Simulation summary

Compound  Space group  Case  measured  Theory  Calculated minimum direct band gap [eV]
nickel sulfate  Cmcm, #63  -  -  DFT-HSE06  5.23
cubic BaTiO3  Pm-3m  -  band gap = 3.41 eV (thermal gap from high-temperature equilibrium conductivity (above 600 C), conductivity minimum vs PO2)  rVV10  1.87
hardystonite (Ca2ZnSi2O7)  -  -  -  HSEsol  6.21
manganese phosphorus triselenide  R-3, #148  on the r2SCAN+rVV10 structure  band gap = 2.5 eV  G0W0@r2SCAN  2.68